C5H4Cl2N2O (Pna21): calculated and measured properties

### Volume
| source | value | notes |
|---|---|---|
| r2SCAN+rVV10 | 11.9 Å³/atom | calculated |
| experiment | 12.48 Å³/atom | 100 K, diffraction |